Simulation summary

rhombohedral Co3GaSc2 in R-3m, no. 166, -1% [1-100] uniaxial strain
functional: r²SCAN
atomic volume: 14 Å3/atom

orthorhombic GaNi4Ti in Cmmm, no. 65
functional: BEEF-vdW
atomic volume: 13 Å3/atom

orthorhombic Mo4NbRu in Cmmm, no. 65
functional: DFT-LDA
atomic volume: 15 Å3/atom

cubic Ba2MnO6Te in Fm-3m, no. 225, ε_biax = -1.5% in the (001) plane
functional: GGA-PBEsol
remark: not the ground state
atomic volume: 13 Å3/atom
experiment: unstrained Ba2MnO6Te (Fm-3m): volume 13.91 Å³/atom (diffraction)

orthorhombic Mo4Nb in Fmmm, no. 69
functional: r2SCAN+SOC
atomic volume: 16 Å3/atom

tetragonal BaFSe2Y in P4/mmm, no. 123
functional: rev-vdW-DF2
atomic volume: 27 Å3/atom

hexagonal Si2Y, +1.2% [1-100] uniaxial strain
functional: GGA-PBEsol
atomic volume: 19 Å3/atom
experiment: unstrained Si2Y (P6/mmm): volume 17.71 Å³/atom (diffraction)

monoclinic C2Ge3Sn5 in Cm, no. 8
functional: PET-OMat-S (machine-learned potential)
atomic volume: 24 Å3/atom

rhombohedral KO2Rh in R3m, no. 160
functional: GGA-PBEsol
atomic volume: 13 Å3/atom

cubic Mg4O8SiSn in F-43m, no. 216
functional: rMS-RPBEl
atomic volume: 11 Å3/atom

orthorhombic Pb2SSe3Sn2 in Pmm2, no. 25, +0.75% [010] uniaxial strain
functional: r2SCAN+SOC
atomic volume: 28 Å3/atom

orthorhombic B4TiY in Pmmm, no. 47, superlattice with 1/1 periodicity
functional: PET-OMat-S (machine-learned potential)
atomic volume: 10 Å3/atom